DFT results

DFT (r2SCAN) predicts that cubic TiNiAl2 (space group No. 225) (remark: doubtful) has a V/N of 13.9 Å3/atom. r2SCAN+SOC gives monoclinic CdZn3SeSTe2 (space group No. 8) a V/N of 26.2 Å3/atom. PBE+U gives orthorhombic Sr3MnTaO7 (space group No. 41) a V/N of 14.1 Å3/atom. PET-OMat-S (machine-learned potential) gives tetragonal Pt3Ni3P2 (space group No. 115) a V/N of 13.2 Å3/atom. MACE-MPA-0 (machine-learned potential) predicts that LaLuO3 (space group P3m1) (-1.6% biaxial strain in the (0001) plane) has a V/N of 14.4 Å3/atom. DFT (PBEsol) gives orthorhombic WMo2Si6 (space group No. 21) (-3% biaxial strain in the (001) plane) a V/N of 12.7 Å3/atom. rigid-ion Morse (force field) predicts that rhombohedral ordered Mg0.625Zn0.375O (space group No. 160) has a V/N of 9.3 Å3/atom. MACE-MPA-0 (machine-learned potential) gives trigonal SnO2 (space group No. 152) a V/N of 19.4 Å3/atom. Measurements on SnO2 (P42/mnm) find a volume of 11.97 Å³/atom (diffraction). vdW-DF-C09 gives monoclinic HfPtSe4 (space group No. 12) (+1% biaxial strain in the (100) plane) a V/N of 22.8 Å3/atom. PET-MAD-S 1.6 (machine-learned potential) gives WTiO4 (space group Cmmm) (+1% uniaxial strain along [010]) a V/N of 10.9 Å3/atom. DFT (r2SCAN) predicts that rhombohedral Pb2SnTiO6 (space group No. 160) has a V/N of 13.1 Å3/atom. rigid-ion Morse (force field) predicts that BaZrSi3O9 (space group P-6c2) (-1.5% biaxial strain in the (0001) plane) has a V/N of 14.4 Å3/atom. DFT (PBEsol) gives ScAlN2 (space group P4/mmm) a V/N of 9.9 Å3/atom. DFT (PBE) predicts that Co2NiPtCu4 (space group P4mm) has a V/N of 12.2 Å3/atom. PBE+D3 gives tetragonal ordered Cd0.5Hg0.5Se (space group No. 115) a V/N of 29.2 Å3/atom. DFT (PBE) predicts that tetragonal Sr2TiNbO6 (space group No. 123) has a V/N of 12.8 Å3/atom. LAK gives rhombohedral SrZrPd2Bi2 (space group No. 160) a V/N of 27.3 Å3/atom. GFN1-xTB (tight binding) gives tetragonal RuCo2Ni2Si10 (space group No. 107) (-2.25% biaxial strain in the (001) plane) (remark: doubtful: it relaxed to a cell whose proportions differ from the given one's by over 8%) a V/N of 14.8 Å3/atom. PBEsol+D3(BJ) predicts that InGaSe2 (space group P3m1) (-3% uniaxial strain along [11-20]) has a V/N of 24.9 Å3/atom. GFN1-xTB (tight binding) gives monoclinic Ni3PdSi4 (space group No. 6) (-1.2% uniaxial strain along [010]) (remark: doubtful: it relaxed to a cell whose proportions differ from the given one's by over 8%) a V/N of 14.3 Å3/atom. PET-OMat-S+D3(BJ) (machine-learned potential) gives trigonal ScCuTe2 (space group No. 156) a V/N of 25.1 Å3/atom. PBE+D3(BJ) predicts that monoclinic W2Mo2SSe7 (space group No. 8) (+1.5% biaxial strain in the (100) plane) has a V/N of 20.0 Å3/atom. GFN1-xTB (tight binding) predicts that monoclinic Sn2Si4CGe5 (space group No. 8) (at 2 GPa) has a V/N of 21.2 Å3/atom. MACE-MPA-0 (machine-learned potential) predicts that tetragonal CaCl2 (at 3 GPa) has a V/N of 27.0 Å3/atom. As measured, CaCl2 (Pnnm) at ambient pressure has a volume of 28.09 Å³/atom (diffraction).